First-principles data

BaCaSe2 (space group R-3m) by N12-SX → volume 31.1 Å³/atom
Br$_4$CsI$_2$KTe (space group I-4m2) by DFT-PBEsol → volume 37.4 Å³/atom
tetragonal In2CuAsSe2 (space group I-4m2), +1.5% (001) biaxial strain by MACE-MPA-0 (machine-learned potential) → volume 27.1 Å³/atom
CoCuGa$_2$Ni (space group P3m1) by hybrid DFT (HSE06) → volume 13.2 Å³/atom
YRe2Ga2C (space group P4/mmm) by vdW-DF-cx → volume 15.7 Å³/atom
AuLaO$_2$ (space group R-3m), (0001) biaxial strain, ε = +1.5% by BLYP → volume 21.2 Å³/atom
Au$_3$Ni (space group I4/mmm) by revTPSS → volume 15.4 Å³/atom
In$_2$NTe (space group P4/mmm) by DFT-PBEsol → volume 21.9 Å³/atom
BiCdNaSr (space group F-43m) by HSEsol → volume 30.1 Å³/atom
AgF$_5$Rb$_2$ (space group P4/mmm) by r2SCAN+rVV10 → volume 18.9 Å³/atom
Ge$_2$Ta$_3$Zr (space group Fmm2) by hybrid DFT (HSE06) → volume 17.4 Å³/atom
InO$_4$V-V by DFT (r2SCAN) → volume 11.0 Å³/atom [experimental value: InO4V (Cmcm): volume 13.53 Å³/atom (diffraction)]